Calculated properties

Task: estimate the HSE06 hybrid DFT result for Bi2 O3 (space group Cmce).
Answer: calculated smallest direct gap 2.98 eV and mass density 8.48 g cm⁻³
In the lab, Bi2 O3 (α (bismite), P21/c) shows a density of 9.371 g/cm³ (298 K, X-ray density). In the lab, Bi2 O3 (β, tetragonal, P-421c) shows a band gap of 2.58 eV.

Task: estimate the HSE06 hybrid DFT result for TaON (space group I41md).
Answer: calculated energy gap 2.63 eV
Experiment gives TaON (P21/c) a band gap of 2.25 eV (powder, optical).

Q: What does r2SCAN+U give for tetragonal Ba2YCu3O6?
A: The mass density is 6.12 g cm⁻³ and the E_compound − E_competing phases is -10 meV per atom.
Experiment gives it a density of 6.19 g/cm³ (tetragonal oxygen-defect perovskite, single crystal, X-ray density from cell, single-crystal X-ray diffraction).

Q: What does r2SCAN+rVV10 give for WMoS4 (space group P-6m2) (temperature: 300)?
A: The lattice contribution to the c-axis thermal conductivity at 300 K from Boltzmann transport theory at the r2SCAN level is 1.79 W m⁻¹ K⁻¹ and the κ_L enhancement of the isotopically pure crystal over natural abundance at 300 K in r2SCAN with van der Waals interactions is 27.7 %.

Task: estimate the r2SCAN meta-GGA result for a (121)-oriented surface of Au4 Pt1 (space group I4/m).
Answer: work function φ 5.34 eV

Task: estimate the r2SCAN meta-GGA result for BeGeN2 (space group Pna21).
Answer: incompressibility 208 GPa

Q: What does r2SCAN meta-GGA give for LiScTi2O6 (space group Pmc21)?
A: The magnetic moment is 0.00 μB per atom.

Q: What does derived from AMSET without the carriers' screening of phonons (r2SCAN's bands fitted to HSE06's, with spin-orbit coupling), and from the phonons' Boltzmann equation (r2SCAN) give for wulfenite (PbMoO4) (temperature: 300)?
A: The dimensionless figure of merit at 900 K, optimised over electron concentration, with the phonon thermal conductivity scaled from 300 K is 0.59.

Task: estimate the r2SCAN meta-GGA result for arsenopyrite-type RhP2 (space group P2_1/c).
Answer: mass density 6.04 g cm⁻³, E_compound − E_competing phases -38 meV per atom and cohesive energy of the solid 4.81 eV atom⁻¹
In experiments on RhP2 (P21/c), the density is 6.12 g/cm³ (arsenopyrite, 298 K).

Q: What does a fit to the RPA's screening (on r2SCAN's bands) give for O4 Ra2 Si1 (space group Pnma)?
A: The inverse range of the dielectric screening is 1.39 Å⁻¹.

Q: What does r2SCAN meta-GGA give for Co4 Cs1 Te4 (space group C2/m)?
A: The mass density is 6.04 g cm⁻³, the cohesive energy of the solid is 3.39 eV atom⁻¹ and the density of states at the Fermi energy is 0.09 per eV per atom.

Task: estimate the r2SCAN meta-GGA result for Al15 Hf1 La15 O48 Sn1 (space group R3).
Answer: atomic volume 11.1 Å3/atom

Q: What does HSE06 hybrid DFT give for Hg5CdS6 (space group P31m)?
A: The calculated energy gap is 0.71 eV.

Q: What does r2SCAN+rVV10 give for Bi1 Li5 Sn2 (space group P4/mmm)?
A: The atomic volume is 19.4 Å3/atom.

Q: What does r2SCAN+rVV10 give for a (010)-oriented surface of As2 Ga3 Ge1 Sb1 (space group Imm2)?
A: The ionisation energy is 4.59 eV.

Q: What does a thermal average over PBEsol's bands (fitted to HSE06's) give for TlDySe2 (space group R-3m)?
A: The electron conductivity effective mass (HSE06) is 0.823 m₀.